According to PBE, rhombohedral magnesium copper oxide Mg₃Cu₂O₅ (R3̄m) has an electronic density of states near the Fermi level (within about 0.2 eV) of 0.725 states/eV per atom, a spin polarisation in the vicinity of the Fermi level of -100 % and a largest single-site spin moment (m_max) of 0.649 μB.
According to PBEsol, trigonal tantalum tin platinum sulfide TaSnPtS₆ (P3m1) (at 1 GPa) has an electronic density of states near the Fermi level (within about 0.2 eV) of 0.232 states/eV per atom.
According to RPBE, monoclinic W-Cr compound W₇Cr (C2/m) has an electronic density of states near the Fermi level (within about 0.2 eV) of 0.521 states/eV per atom.
At the PBE level, hexagonal rhenium tungsten sulfide ReWS₄ (P6̄m2) (on the lattice of TaWS4) shows an electronic density of states near the Fermi level (within about 0.2 eV) of 0.434 states/eV per atom, a spin polarisation in the vicinity of the Fermi level of 24.67 % and a largest single-site spin moment (m_max) of 0.524 μB.
At the optB88-vdW level, WN (P63/mmc) (+2.25% uniaxial strain along [1-100]) shows an electronic density of states near the Fermi level (within about 0.2 eV) of 0.331 states/eV per atom.
At the SCAN level, CaSn (Cmcm) shows an electronic density of states near the Fermi level (within about 0.2 eV) of 0.447 states/eV per atom.
At the PBE level, hexagonal MoSiC₂ (P6₃mc) shows an electronic density of states near the Fermi level (within about 0.2 eV) of 0.353 states/eV per atom.
At the PW91 level, orthorhombic Mg-Y-Ni-Ag compound MgY₂NiAg (Cmmm) (+4.5% biaxial strain in the (100) plane) shows an electronic density of states near the Fermi level (within about 0.2 eV) of 0.827 states/eV per atom.
At the PBEsol level, HoSb (Fm-3m) (on the lattice of HoBi) shows an electronic density of states near the Fermi level (within about 0.2 eV) of 8.937 states/eV per atom, an average Fermi velocity of 0.322 10⁵ m/s, a spin polarisation in the vicinity of the Fermi level of -96.34 % and a largest single-site spin moment (m_max) of 3.587 μB. Experiment gives unstrained HoSb (Fm-3m) an ordered moment of 9.3 μB (powder, for Ho, neutron diffraction).
At the r²SCAN+rVV10 level, tetragonal Ir-Cu compound IrCu (P4/mmm) shows an electronic density of states near the Fermi level (within about 0.2 eV) of 1.466 states/eV per atom and an average Fermi velocity of 3.514 10⁵ m/s.
According to WC, cubic Pd-Pt compound Pd₃Pt (Pm3̄m) (on the lattice of Fe3Pt) has an electronic density of states near the Fermi level (within about 0.2 eV) of 1.585 states/eV per atom and an average Fermi velocity of 3.306 10⁵ m/s.
According to PBEsol, tetragonal CuGe₃Se₃Te (P4/mmm) has an electronic density of states near the Fermi level (within about 0.2 eV) of 0.448 states/eV per atom.
At the PBEsol level, orthorhombic Ti-Ta-Mo compound TiTaMo₂ (Imm2) (+2% biaxial strain in the (100) plane) shows an electronic density of states near the Fermi level (within about 0.2 eV) of 0.823 states/eV per atom, an average Fermi velocity of 4.453 10⁵ m/s, an E(ε) − E(0) of 13.23 meV atom⁻¹ and an average in-plane stress (σxx + σyy)/2 (tensile > 0) of 6.935 GPa.
At the r2SCAN level, tetragonal mercurous chloride (I4₁/amd) (remark: doubtful) shows an electronic density of states near the Fermi level (within about 0.2 eV) of 0.348 states/eV per atom.
At the RPBE level, orthorhombic Ti-W compound Ti₂W₅ (Fmmm) shows an electronic density of states near the Fermi level (within about 0.2 eV) of 0.829 states/eV per atom.
According to PBEsol, rhombohedral indium cobalt bismuth sulfide InCo₃BiS₂ (R3̄m) (+1.5% biaxial strain in the (0001) plane) has an electronic density of states near the Fermi level (within about 0.2 eV) of 0.492 states/eV per atom, a spin polarisation in the vicinity of the Fermi level of 28.90 %, a largest single-site spin moment (m_max) of 0.300 μB, an E(ε) − E(0) of 4.448 meV atom⁻¹ and an average in-plane stress (σxx + σyy)/2 (tensile > 0) of 3.093 GPa.
At the PBE level, trigonal ruthenium cobalt nickel germanide RuCoNiGe₆ (P3m1) shows an electronic density of states near the Fermi level (within about 0.2 eV) of 0.496 states/eV per atom.
According to r2SCAN, orthorhombic tungsten niobium oxide WNbO₄ (Cmmm) has an electronic density of states near the Fermi level (within about 0.2 eV) of 0.476 states/eV per atom.
At the PBE level, rhombohedral Sb₂B₃N₅ (R3m) (+2% uniaxial strain along [0001]) shows an electronic density of states near the Fermi level (within about 0.2 eV) of 0.302 states/eV per atom.
At the PBE level, Mg3CuO4 (C2/m) shows an electronic density of states near the Fermi level (within about 0.2 eV) of 0.320 states/eV per atom, a spin polarisation in the vicinity of the Fermi level of -99.71 % and a largest single-site spin moment (m_max) of 0.591 μB.
At the PBE+D3(BJ) level, trigonal indium gold bromide InAuBr₂ (P3m1) (remark: doubtful) shows an electronic density of states near the Fermi level (within about 0.2 eV) of 0.087 states/eV per atom.
According to LDA, ZnGeAs2 (P-4m2) (remark: doubtful) has an electronic density of states near the Fermi level (within about 0.2 eV) of 0.052 states/eV per atom.
According to r2SCAN, orthorhombic tantalum sulfide Ta₂S₅ (Cmmm) has an electronic density of states near the Fermi level (within about 0.2 eV) of 0.500 states/eV per atom.
At the LDA level, In4GaSb5 (R3m) (at 1.5 GPa) (remark: doubtful) shows an electronic density of states near the Fermi level (within about 0.2 eV) of 0.023 states/eV per atom.